According to r2SCAN+rVV10, Ba2Rh3Pt (R-3m) (remark: the magnetic order is undecided) has a maximum atomic magnetic moment μ_max of 0.19 Bohr magnetons, a magnetization of 0.05 T, a spin polarization ratio at the Fermi energy (absolute value) of 38 % and a min(E_non-FM) − EFM of 1 meV per magnetic atom.
According to HSE06, Rb2PdO2 (No. 71) has a calculated E_gap of 2.94 eV.
At the r2SCAN level, Y2Be3Si9O24 (P6/m) shows a calculated E_gap of 5.13 eV.
According to r2SCAN, of the electrons alone, K2TeSe2 (No. 44) has a refractive index of 2.545 and a birefringence Δn of 1.275.
According to r2SCAN, of the electrons alone, at long wavelengths, Bi(BF4)F2 (No. 4) has a birefringence Δn of 0.101 and a refractive index of 1.599.
At the r2SCAN level, InO(OH) (Pmn21) shows a ΔEf of -1.57 eV atom⁻¹.
According to HSE06, BaPb2Cl3F3 (No. 189) has a calculated E_gap of 4.25 eV.
According to r2SCAN+rVV10, YTeSe (No. 71) has a mean atomic volume of 27.6 Å^3/atom.
At the r2SCAN+rVV10 level, Na4ZnP2 (R-3m) shows a mean atomic volume of 24.5 Å^3/atom.
At the r2SCAN+rVV10 level, baddeleyite-type NbON (P21/c) shows a mean atomic volume of 10.7 Å^3/atom. Measurements on it find a volume of 10.65 Å³/atom (diffraction).
According to r2SCAN+rVV10, Tl3TaSe2 (No. 187) has a ΔEf of -0.49 eV atom⁻¹.
According to r2SCAN+rVV10, InTe (P-3m1) has a calculated Kane energy EP of the lowest direct interband transition of 2.59 eV.